tetragonal NbW$_{4}$ [I4/m] / DFT-r2SCAN / mean atomic volume: 16.3 Å³ per atom
trigonal Al$_{2}$H$_{2}$Sr [P$\bar{3}$m1] / HSEsol / mean atomic volume: 16.2 Å³ per atom [experimental value: volume 16.75 Å³/atom (diffraction)]
rhombohedral CsBrF$_{6}$ (caesium hexafluorobromate) [R$\bar{3}$m], (11$\bar{2}$0) in-plane biaxial strain of +0.75% / PET-OMat-S+D3(BJ) (machine-learned potential) / mean atomic volume: 19.4 Å³ per atom [experimental value: unstrained CsBrF6 (R-3): volume 17.48 Å³/atom (diffraction)]
orthorhombic ClO$_{2}$Rb [Cmcm], at the lattice parameters of KO$_{2}$Cl / r²SCAN+D4 / ε$_{s}$: 5.3
rhombohedral CsSTeY [R3m] / DFT-HSE06 / mean atomic volume: 33.8 Å³ per atom
monoclinic CdPbSSe [C2/m] / vdW-DF2 (remark: doubtful) / electron band mass: 0.17 m_0
wurtsalt N$_{2}$ZnZr, 2.5 GPa / DFT-PBEsol / mean atomic volume: 11.9 Å³ per atom
BaCu2TiTe3Se [P1] / r²SCAN+D3(BJ)-ATM / mean atomic volume: 29.7 Å³ per atom